| Crystal | Space group | Case | Theory | Result | expt. |
|---|---|---|---|---|---|
| tetragonal ordered Cd0.25Mg0.75Se0.25Te0.75 | #123 | - | PET-OMat-S (machine-learned potential) | G_H 30.46 GPa; polycrystalline Young's modulus (Hill) 76.51 GPa; elastic stiffness coefficient c11 98.09 GPa; elastic stiffness coefficient c12 30.23 GPa; elastic stiffness coefficient c13 29.20 GPa; elastic stiffness coefficient c33 96.29 GPa | - |
| tetragonal ordered AgI0.5Br0.5 | #129 | - | PBE | volume per atom 27.2 Å³ per atom | - |
| monoclinic HfWS4 | #12 | on the lattice of HfZrS4 | optB88-vdW | average DOS within approximately ±0.2 eV of the Fermi level 0.740 states/eV per atom | - |
| tetragonal Ag2Te | #139 | - | r2SCAN | formation energy per atom -0.05 eV/atom | Ag2Te (P21/c): formation enthalpy -37.2 kJ/mol, or -0.129 eV/atom (298 K) |
| W3MoTe8 | Pm | - | PBE+D3(BJ) | formation energy per atom -0.12 eV/atom | - |
| tetragonal ordered Mg0.5Zn0.5SnO2 | #107 | - | HSE06@PBE | computed electronic band gap 2.28 eV | - |
| orthorhombic HInO2 | #31 | - | PBE | volume per atom 10.4 Å³ per atom | volume 9.80 Å³/atom (diffraction) |
| GaAs | - | - | HSEsol | computed electronic band gap 1.32 eV | band gap 1.42 eV (sphalerite, 298 K) |
| hexagonal V3Mn3Sn2 | #187 | +1.6% biaxial strain in the (0001) plane | PBEsol | total magnetic moment per atom 0.33 μB/atom | - |
| trigonal NiZnInSb | #156 | - | r2SCAN | average DOS within approximately ±0.2 eV of the Fermi level 0.369 states/eV per atom; mean Fermi velocity ⟨v_F⟩ 8.013 10⁵ m/s | - |
| triclinic HfGeZr2O8 | #1 | -1.5% uniaxial strain along [100] | PBE | computed electronic band gap 4.08 eV | - |
| cubic CsRbTiCl6 | #216 | - | LDA | volume per atom 25.6 Å³ per atom | - |
| cubic perovskite PbTiO3 | - | started as Pm-3m | SCAN | relative energy vs. the P4mm polymorph 21.74 meV atom⁻¹ | - |
| tetragonal K2SnCl6 | #128 | - | HSE06@PBE | computed E_g (direct) 4.066 eV | - |
| orthorhombic Nb2CuAl | #47 | +0.5% biaxial strain in the (001) plane | r2SCAN | longest Al–X distance (X = first-shell neighbor) 2.845 angstrom; relative change in the (001) interplanar spacing -0.447 % | - |
| trigonal Ga2CS | #156 | - | LDA | Θ_D (elastic) 463.2 K | - |